Calculated properties

* InGaAlAs3 [Cm]: PBE (remark: doubtful: the gap is so narrow that the bands may be inverted) mean electron mass 0.03 m_e
* trigonal HfSSe [P3m1, trigonal], -4.5% uniaxial strain along [0001], other dimensions held: rev-vdW-DF2 lowest optical phonon at the zone centre (negative if imaginary) 108.5 cm⁻¹
* trigonal Bi2Ga2InSb [P3m1, trigonal], +0.75% biaxial strain in the (0001) plane: r2SCAN+D3(BJ) volume 33.0 Å³/atom
* rhombohedral Cr2La4O12Ti [R-3, rhombohedral]: PBE+U volume 12.3 Å³/atom
* SiGe2C [P3m1]: rev-vdW-DF2 volume 16.8 Å³/atom
* cubic Br6Na3Y [Fm-3m, cubic]: PBEsol (remark: doubtful) hole mass (harmonic mean over directions) 1.336 m_e
* tetragonal Cl4K2Pd [P4/mmm, tetragonal]: optB88-vdW calculated band gap 1.41 eV; vs measured: optical gap 1.83 eV (single crystal, 8 K, optical absorption)
* SiGe3 [R3m]: revPBE calculated band gap 0.42 eV
* α-BeO, +3% uniaxial strain along [0001]: PBEsol mean transverse strain -0.414 %
* rhombohedral LiNaNbO6Ta [R3, rhombohedral], -1.6% biaxial strain in the (0001) plane: PBE volume 11.4 Å³/atom
* SnSi3 [P-4m2], on the lattice of GeSi3: GFN1-xTB (tight binding) elastic constant C11 154.5 GPa, elastic constant C12 80.44 GPa, elastic constant C13 99.71 GPa, elastic constant C33 141.4 GPa, elastic constant C44 -16.50 GPa
* trigonal GeSSe [P3m1, trigonal]: r2SCAN+D3(BJ)-ATM (remark: doubtful) hole mass (harmonic mean over directions) 0.540 m_e
* Cs2NaLaCl6 [I4/mmm]: r2SCAN volume 33.1 Å³/atom
* AsIn, +0.75% biaxial strain in the (110) plane: PBE energy relative to the unstrained cell 0.734 meV/atom, mean in-plane stress, positive in tension 0.706 GPa
* AlB3N4 [Imm2], at 4 GPa: rVV10 volume 9.4 Å³/atom
* PtSe2, 2D sheet: r2SCAN electron affinity 4.39 eV
* GaAl2As2Bi [P3m1], on the lattice of GaAl2As2Sb: r2SCAN+D4 density of states within about 0.2 eV of the Fermi level 0.028 states/eV per atom
* OZn: PBE+D3(BJ) volume 12.1 Å³/atom; vs measured: volume 11.90 Å³/atom (298 K, diffraction)
* orthorhombic Bi2Sc3V3 [Amm2, orthorhombic], at 1 GPa: optB88-vdW (remark: doubtful) volume 20.0 Å³/atom
* KScTi2O6 [Amm2]: PBE mean electron mass 4.35 m_e
* tetragonal AuGaSn [I4mm, tetragonal]: RPBE density of states within about 0.2 eV of the Fermi level 0.424 states/eV per atom, mean Fermi velocity 10.84 10⁵ m/s
* tetragonal AsLa2N [P4/mmm, tetragonal]: BLYP calculated band gap 0.00 eV
* Hf2S8SnTi, 2D sheet, +1.5% uniaxial strain in its plane, at right angles to a shortest lattice vector: PBEsol (remark: doubtful: the differences between the cells may be largely numerical noise or rounding) hole mass (harmonic mean over directions) 0.317 m_e
* cubic AuCa2N [Fm-3m, cubic]: GW (G₀W₀@PBE) calculated smallest direct gap 0.500 eV
* monoclinic NiPdTe4 [P2/m, monoclinic]: LDA (remark: doubtful: it includes the strain energy of another functional's geometry) energy of formation -0.27 eV/atom
* Pb2ZrSnO6 [I4mm]: PBE (remark: without LO-TO splitting) top optical phonon 752 cm-1
* monoclinic Al2B3N5 [C2, monoclinic], +1.5% biaxial strain in the (001) plane: PBEsol hole mass (harmonic mean over directions) 0.672 m_e, energy relative to the unstrained cell 5.657 meV/atom, mean in-plane stress, positive in tension 8.263 GPa
* orthorhombic CuO4Se [Cmcm, orthorhombic]: AM05 calculated band gap 0.00 eV
* tetragonal AsCuSiZr [P4/nmm, tetragonal], -1% biaxial strain in the (001) plane: PET-OMAD-S (machine-learned potential) energy relative to the unstrained cell 2.257 meV/atom, mean in-plane stress, positive in tension -2.344 GPa
* tetragonal Si2Sn [I-4m2, tetragonal], +0.8% biaxial strain in the (110) plane: GFN1-xTB (tight binding) (remark: without LO-TO splitting) top optical phonon 436 cm-1
* MoIrGe2 [P21]: PET-OMAD-S (machine-learned potential) volume 14.8 Å³/atom
* orthorhombic In4STe3 [Cmmm, orthorhombic], +0.8% biaxial strain in the (001) plane: PET-MAD-S 1.6 (machine-learned potential) energy relative to the unstrained cell 0.601 meV/atom, mean in-plane stress, positive in tension 0.384 GPa